Computed values

crystal; symmetry; case; method; result; expt.
Sc2O2Se; P-3m1; -; r²SCAN; "G 77 GPa; Young's modulus 194 GPa"; -
C; Immm, no. 71; -; strained cells' stresses (r²SCAN+rVV10); longitudinal modulus used as AMSET input 95 GPa; -
ZnO2; Pa-3; (100) surface; r²SCAN; valence band maximum below the vacuum level 5.38 eV; -
chalcopyrite GaAgTe₂; -; temperature: 300, mass of: Ag, mass: 6.9; Boltzmann equation in r²SCAN+rVV10, with Ag's mass set to 6.9; "r2SCAN Boltzmann-transport lattice thermal conductivity κ_lat at 300 K, averaged over x, y and z, with the mass of one element artificially changed 3.39 W/m·K; maximum directional κL at 300 K from the r2SCAN phonon Boltzmann transport equation with one element's mass modified 3.53 W/m·K; minimum over directions of the lattice thermal conductivity κl at 300 K from r2SCAN Boltzmann transport with mass substitution on one element 3.10 W/m·K; ratio of maximum to minimum directional lattice thermal conductivity at 300 K from the Boltzmann transport equation with r2SCAN and an altered atomic mass for one element 1.14; r2SCAN BTE isotope-pure κph at T = 300 K, averaged over directions, with one element assigned a different mass 3.44 W/m·K; mean fractional linewidth ⟨Γ/ω⟩ at T = 300 K from the phonon BTE (r2SCAN, one element assigned a different mass) 3.26 %"; -
Bi₂Ba₄O; I4mm, no. 107; -; r²SCAN; "G 20 GPa; Young's modulus 49 GPa"; -
orthorhombic ZnSiN2; Pna21; -; an optimally tuned hybrid (PBE-based); "tuned fraction of short-range exact exchange 26.0 %; quadratic spread of the Wannier function used to tune the functional 1.36 Å²"; -
Ti4CN3; R-3m; -; r²SCAN, with independent particles; "film extinction coefficient at 248 nm 1.71; film RI at 248 nm 2.60"; -
GaCuBa₂; R3m, no. 160; gap: HSE06, wavelength: 365, period: 100, width: 30, height: 150; Meep, on r²SCAN; "wire-grid extinction ratio (ER) at λ = 365 nm 10.2 dB; transmission of the wire grid at 365 nm 58 %"; -
ZrTb₂Se₅(001); Pnma, no. 62; -; r²SCAN; E_surf 0.47 J m-2; -
Pd13Ge2; P-1; -; r²SCAN; net spin moment 0.00 μB/atom; -
HgAg₂SiTe₂Se₂; C2, no. 5; -; HSE06; "calculated lowest direct bandgap 1.24 eV; calculated E_gap with SO coupling 1.08 eV; mass density 6.15 g/cm³; energy relative to competing phases 52 meV/atom"; -
BaPb; Cmcm; -; r²SCAN; B0 27 GPa; -
RuY₃O₆; R3̄, no. 148; -; r²SCAN; atomic volume 13.0 Å³ per atom; -
Ru₃Ta₂Ca; P4/mmm, no. 123; -; r²SCAN; "mass density 11.38 g/cm³; energy relative to competing phases -5 meV/atom; energy of cohesion 6.49 eV/atom; electronic DOS g(EF) 0.28 per eV per atom"; -
GaBa₃N₃(202̄1); P6₃/m, no. 176; -; r²SCAN; E_surf 0.53 J m-2; -
Bi₂O₂BrCl; P4mm, no. 99; -; r²SCAN; r2SCAN-calculated ε_inf 5.75; -
Ba₃Si₄P₆; P2₁/m, no. 11; -; r²SCAN+rVV10; calculated band gap Eg 0.64 eV; -
CoFeMg; Imma, no. 74; -; r²SCAN; formation energy from the elements 0.05 eV/atom; -
CuHg2AlTe4; Pmn21; -; strained cells' levels (r²SCAN, without spin-orbit coupling); hole deformation potential 2.3 eV; -
AlAgGeTe₄; I4̄, no. 82; -; r²SCAN+rVV10; formation energy from the elements -0.25 eV/atom; -
In₃Pd₂Sc₃(213̄0); P6̄2m, no. 189; -; r²SCAN; E_surf 1.32 J m-2; -
Mn₂Sr₂O₅; Pbam, no. 55; -; r²SCAN+U; "site magnetic moment (max.) 3.19 μB; μ0M 0.00 T; FM stabilisation energy against the most favourable competing order -44 meV per magnetic atom"; ordered moment 3.44 μB (for Mn, 20 K, neutron powder diffraction)
CaAs₂O₆(21̄1̄2); P3̄1m, no. 162; -; r²SCAN; E_surf 0.98 J m-2; -
Ho₃AsS₂; Immm, no. 71; -; r²SCAN; "G 59 GPa; Young's modulus 147 GPa"; -